DFT results

Ti₂Al (Cmcm), on the lattice of V2Al; optB86b-vdW; net magnetic moment μ 0.1 μB/atom
LaAuSb (P63mc); DFT (PBEsol); D(E) averaged from about 0.2 eV below to about 0.2 eV above EF 0.584 states/eV per atom; G_Hill 34.89 GPa; Young's modulus (Voigt–Reuss–Hill average) 90.77 GPa; elastic stiffness coefficient c11 150.7 GPa; elastic stiffness coefficient c12 72.52 GPa; elastic stiffness coefficient c13 53.69 GPa
BaTiP₂ (R3̄m), on the lattice of BaZrP2; DFT (PBEsol); frequency of the lowest Γ-point optical mode (negative values denote imaginary frequencies) 91.26 1/cm
HfZnAl₂ (I4/mmm); DFT (r2SCAN); enthalpy of formation -0.3 eV atom⁻¹
Rb₂HOCl (P2₁/m); r²SCAN+D3(BJ)-ATM; frequency of the lowest Γ-point optical mode (negative values denote imaginary frequencies) 43.39 1/cm; relative permittivity εr (electronic contribution, averaged over directions) 2.343; long-wavelength refractive index n∞ averaged over polarisation directions 1.531
NiAs-type AuSn, +1% uniaxial strain along [11-20], other dimensions held; SOGGA (remark: without LO-TO splitting); ω_max(Γ) 168 1/cm
Li3TaTe4 (P-43m); PET-OMat-S (machine-learned potential) (remark: without LO-TO splitting); ω_max(Γ) 330 1/cm
CaCdYZn (P4mm); hybrid DFT (HSE06); calculated E_gap 0.0 eV
AuAgIn4 (P4/mmm); optPBE-vdW; D(E) averaged from about 0.2 eV below to about 0.2 eV above EF 0.371 states/eV per atom
columbite TiO₂; DD-r²SCANH; calculated lowest direct bandgap 4.391 eV [measured: TiO2 (anatase, I41/amd): smallest direct gap 3.98 eV (experiment quoted from earlier work)]
FeRuRh₁₀ (C2/m); PET-OMat-S (machine-learned potential) (remark: not the ground state); bulk modulus 208 GPa
Ti₆P (P3̄1m); hybrid DFT (HSE06); bulk modulus 119 GPa
CdV₂O₄ (Fd3̄m); r²SCAN+rVV10 (remark: not the ground state); cell volume per atom 12 Å^3/atom [measured: volume 11.74 Å³/atom (diffraction)]
Ti₄AlC₂S (P6̄m2); MACE-MPA-0 (machine-learned potential); elastic stiffness coefficient c44 111.2 GPa; Hill-averaged Poisson ratio 0.219; longitudinal wave velocity of the polycrystalline aggregate 8.336 km s⁻¹; transverse acoustic velocity vT in polycrystalline form 5.001 km s⁻¹; elastic-constant Debye temperature TD 697.3 K
YScIn₂N₄ (R3̄m), at 15 GPa; DFT (PBEsol); cell volume per atom 12 Å^3/atom
W₃MoRu₂ (Cmmm); DFT (PBEsol); enthalpy of formation 0.2 eV atom⁻¹
Sn2AuI7 (P-1); DFT (r2SCAN); cell volume per atom 40 Å^3/atom
Ca₄Zn₄S₅Se₃ (P3m1); DFT (r2SCAN); electron effective mass 0.27 m₀
Nd2CuO4-type La₂PdO₄, on the lattice of La2CuO4; DFT (PBEsol); frequency of the lowest Γ-point optical mode (negative values denote imaginary frequencies) -124.9 1/cm
Ag₂AuTlTiO₄ (P4̄2m); mBEEF; harmonic mean of the directional hole effective masses 1.335 m₀
CaCuNiP₂ (I4̄m2); DFT (PBEsol); intrinsic resistivity at 300 K 12 μΩ-cm
HgZn₃Se₃Te (P3m1); Stillinger-Weber (force field); G_Hill 24.64 GPa; Young's modulus (Voigt–Reuss–Hill average) 65.82 GPa; elastic stiffness coefficient c11 109.9 GPa; elastic stiffness coefficient c12 54.29 GPa; elastic stiffness coefficient c13 45.75 GPa; elastic stiffness coefficient c33 92.80 GPa
V₂Au (C2/m), -2.4% uniaxial strain along [001]; MS0; calculated E_gap 0.0 eV
Na₂SnO₃ (C2/c); r²SCAN+D3(BJ); cell volume per atom 14 Å^3/atom
LiAg₂Si (Fm3̄m), on the lattice of LiCu2Si; DFT (PBEsol); intrinsic resistivity at 300 K 3 μΩ-cm
YInGe₂O₇ (C2), -2% biaxial strain in the (001) plane; DFT (PBEsol); cell volume per atom 13 Å^3/atom
PtPd₆Au (Fm3̄m); optB86b-vdW; calculated E_gap 0.0 eV
Hg₃CdSe₄ (R3m); r²SCAN+D3(BJ)-ATM; enthalpy of formation -0.4 eV atom⁻¹
hexagonal WC (P6̄m2); vdW-DF3-opt2; D(E) averaged from about 0.2 eV below to about 0.2 eV above EF 0.149 states/eV per atom
ScGa₂AlN₄ (P2/m); PET-OMAD-S (machine-learned potential); G_Hill 126.4 GPa; Young's modulus (Voigt–Reuss–Hill average) 317.1 GPa; Hill-averaged Poisson ratio 0.254; longitudinal wave velocity of the polycrystalline aggregate 8.157 km s⁻¹; transverse acoustic velocity vT in polycrystalline form 4.682 km s⁻¹; elastic-constant Debye temperature TD 727.9 K
Ti₂ZrMo₂ (R3̄m); r²SCAN+SOC; D(E) averaged from about 0.2 eV below to about 0.2 eV above EF 1.149 states/eV per atom
Li₃F₂Cl (P3̄m1); DFT (PBEsol); electron effective mass 0.76 m₀